1. WAl (I41/amd): MS1 DOS within ~0.4 eV of EF 0.318 states/eV per atom, ΔE relative to P4/nmm 62.64 meV per atom
2. hexagonal Ni3Fe3SbAs2 (P-62m): rev-vdW-DF2 (remark: not the ground state) DOS within ~0.4 eV of EF 0.895 states/eV per atom, spin polarisation in the vicinity of the Fermi level -47.66 %, highest spin moment of any atom 2.250 μB
3. monoclinic GaZr2N (C2/m): DFT (r2SCAN) DOS within ~0.4 eV of EF 0.365 states/eV per atom
4. W3Ta4Mo5 (Imm2): hybrid DFT (HSE06) DOS within ~0.4 eV of EF 0.421 states/eV per atom, Voigt–Reuss–Hill shear modulus 105.7 GPa, modulus of elasticity (Hill average) 280.6 GPa, highest phonon frequency at q = 0 for the cell used in the calculation 244.3 1/cm, Poisson's ratio (Hill) 0.328, speed of sound (longitudinal, polycrystalline) 5.253 km s⁻¹
5. rutile-type ruthenium dioxide: DFT-PBEsol DOS within ~0.4 eV of EF 0.682 states/eV per atom, unscreened plasma energy averaged over polarisation directions 3.650 eV, intraband plasma frequency ωp (E ∥ ab) 3.649 eV, Drude ħω_p (c-axis component) 3.652 eV, ρ0λ averaged over transport directions 11.65 10⁻¹⁶ Ω m², product of resistivity and electron mean free path in the ab plane 11.91 10⁻¹⁶ Ω m²; vs measured: plasma energy = 5.22 eV (Drude term of Drude-Lorentz fit, bulk), plasma energy = 3.16 eV (in the basal plane, for light polarised along a, at 10 K and at room temperature, from optical reflectivity, on a single crystal)
6. monoclinic Y6C3Se2S (C2/m), 3 GPa: DFT (LDA) DOS within ~0.4 eV of EF 0.154 states/eV per atom
7. rhombohedral Au6TeSe6 (R-3m): r²SCAN+SOC DOS within ~0.4 eV of EF 0.427 states/eV per atom
8. tetragonal HgZnCo2Pt8 (I4/mmm): hybrid DFT (HSE06) DOS within ~0.4 eV of EF 0.371 states/eV per atom, spin polarisation in the vicinity of the Fermi level -5.38 %, highest spin moment of any atom 2.464 μB